DFT results

crystal & space group & system & expt. & functional & result \\
\hline
barium magnesium tantalate (Ba3MgTa2O9) & #194 & - & Ba3MgTa2O9 (P-3m1): volume = 13.65 Å³/atom (diffraction) & HSE & cell volume per atom 14.3 A^3/atom \\
CsHgTl3 & #107 & - & - & r²SCAN & formation enthalpy -0.15 eV atom⁻¹ \\
Na2GeS3 & #14 & - & - & HSE & theoretical Eg 3.68 eV \\
LiCuTa2O6 & R3 & (10-10) surface & - & r²SCAN & surface energy σ 1.12 J/m^2 \\